Calculated properties

WN [P3m1], C substituting for N, under +1.2% of biaxial strain in the (0001) plane, 1 in 18 by AM05 (remark: doubtful: it includes the strain energy of another functional's geometry) => substitution energy -0.28 eV
Mg2Hg2TeSe3 [R3m], Br-on-Se substitution (site 2 of 3), on 1 of 12 sublattice sites by PBEsol => unit-cell parameter a 4.406 Å, lattice parameter c 42.19 Å, doped-site bond distance d_avg, averaged over the 4 nearest neighbours 2.913 Å, atomic volume change ΔΩ/Ω0 1.692 %
TiNiSi4 [P4/mmm], Cu-on-Ni substitution, on 1 of 4 sublattice sites by MACE-MPA-0 (machine-learned potential) => substitution energy 1.50 eV
TaV2Mn3Sn2 [Amm2] by PBE (remark: doubtful: it includes the strain energy of another functional's geometry) => energy relative to the composition-weighted average of V3Mn3Sn2 and Ta3Mn3Sn2 in their P-6m2 forms 2.390 meV/atom
Lu3GaO6 [R-3], neutral Ga vacancy defect (site 2 of 2), supercell size: 40 atoms by PBE => total spin magnetic moment of the cell 3 μB, highest spin moment of any atom 0.221 μB
GaAlO3 [R3c], (11-20)-oriented surface, thickness t = 9.8 Å by HSE06@PBE => calculated minimum direct energy gap 3.963 eV; vs measured: GaAlO3 (alloy, R-3c): band gap 6.45 eV (film, XPS energy-loss onset)
Ge4S5Se3, nanosheet by HSE06 (remark: doubtful: the step to a band edge, which was taken from another method's bands, may not hold here) => electron affinity χ 5.40 eV
VCrBr3Cl3, nanosheet by HSE06 (remark: doubtful) => electron affinity χ 4.86 eV